{"formula": "tetragonal NbTi3P2", "sg": "No. 107", "xc": "r2SCAN", "incompressibility [GPa]": 174}
{"formula": "Y4SnTe4", "sg": "C2/m", "case": "-1.5% biaxial strain in the (100) plane", "xc": "r2SCAN", "first-shell Y bond distance (max.) [Å]": 3.144, "(100) out-of-plane strain [%]": 1.094}
{"formula": "trigonal SnGeS3", "sg": "No. 162", "xc": "r²SCAN+rVV10", "average volume per atom [Å3/atom]": 22.9, "measured": "SnGeS3 (P21/c): volume = 24.47 Å³/atom (diffraction)"}
{"formula": "orthorhombic ZnCl2", "sg": "No. 58", "xc": "PBEsol+D3", "average volume per atom [Å3/atom]": 19.6, "measured": "ZnCl2 (P21/c): volume = 25.10 Å³/atom (diffraction)"}
{"formula": "monoclinic RuNiCo4", "sg": "No. 12", "xc": "HSE03", "net magnetic moment μ [μB/atom]": 1.76}
{"formula": "rhombohedral CoSnO3", "sg": "No. 148", "case": "under uniaxial strain of -3% in the [0001] direction, other dimensions fixed", "xc": "PET-OMat-S (machine-learned potential)", "strain energy [meV atom⁻¹]": 6.460, "uniaxial stress σ (positive in tension) [GPa]": -6.000}
{"formula": "NbMo2CrN4", "sg": "P3m1", "case": "P3m1 order with 14% unlike pairs", "xc": "SevenNet-0 (machine-learned potential)", "formation energy per atom [eV atom⁻¹]": -0.56}
{"formula": "alpha-ZrCr2", "case": "biaxial ε_∥ = +3%, (111) plane", "xc": "PBEsol", "density of states within about 0.2 eV of the Fermi energy [states/eV per atom]": 0.692, "strain energy [meV atom⁻¹]": 18.43, "mean in-plane stress (negative in compression) [GPa]": 6.780}